DFT results

[DFT-HSE06] RbKAuBi [P21/m]: computed lowest direct bandgap = 1.474 eV
[DFT-PBEsol] rhombohedral TlPbI3 (thallium lead iodide) [R-3, no. 148]: computed lowest direct bandgap = 2.277 eV [measured: TlPbI3 (Cmcm): band gap = 2.3 eV]
[HLE17] β-lithium antimonide, +3% biaxial strain in (001), no Poisson relaxation: computed lowest direct bandgap = 2.662 eV [measured: Li3Sb (Fm-3m): smallest direct gap = 3.1 eV (film, optical)]
[DFT-PBEsol] tetragonal GeSi5 [I-4m2, no. 119], 3 GPa: computed lowest direct bandgap = 0.431 eV
[HSE06+D3(BJ)] ScSbSe3 [P21/m], -2% uniaxial strain along [100]: computed lowest direct bandgap = 1.351 eV, elastic strain energy = 2.423 meV/atom, σ_uniaxial (tensile > 0) = -1.543 GPa
[DSH] orthorhombic Ca3SeC3 [Cmmm, no. 65], uniaxial [010] strain of +1.5%: computed lowest direct bandgap = 1.521 eV
[DFT (LDA)] PbO [Pmn21], on the lattice of SnO: computed lowest direct bandgap = 1.815 eV [measured: unstrained PbO (P4/nmm): smallest direct gap = 2.84 eV (300 K, optical absorption)]
[DSH] zinc-blende magnesium telluride, +1.6% biaxial strain in (001), no Poisson relaxation: computed lowest direct bandgap = 3.551 eV [measured: unstrained MgTe (zincblende, F-43m): band gap = 3.4 eV (direct, low temperature)]
[DFT-HSE06] beta-beryllium oxide, +3% equibiaxial strain in (110): computed lowest direct bandgap = 8.574 eV [measured: unstrained BeO (wurtzite, P63mc): band gap = 10.63 eV (77 K, direct)]
[DFT (LDA)] tetragonal Al3BN2P2 [P-4m2, no. 115], +2.4% biaxial strain in (001), no Poisson relaxation: computed lowest direct bandgap = 0.591 eV
[HSEsol] rhombohedral ZrS2 (zirconium disulfide) [R-3m, no. 166], 1.5 GPa: computed lowest direct bandgap = 2.231 eV
[GW (G0W0 from r2SCAN)] rhombohedral SnPb4STe4 [R-3m, no. 166], +2% equibiaxial strain in (10-10): computed lowest direct bandgap = 0.680 eV
[DFT-r2SCAN] CdAl4As4S [R3m], -1% biaxial strain in the (10-10) plane: computed lowest direct bandgap = 2.097 eV
[DFT-HSE06] cubic RuZrTe [F-43m, no. 216]: computed lowest direct bandgap = 1.739 eV
[WC] BaNiO3 [P63mc]: computed lowest direct bandgap = 1.244 eV
[OFR2] clinosafflorite (cobalt diarsenide): computed lowest direct bandgap = 0.248 eV [measured: band gap = 0.35 eV (thermal gap, approximate)]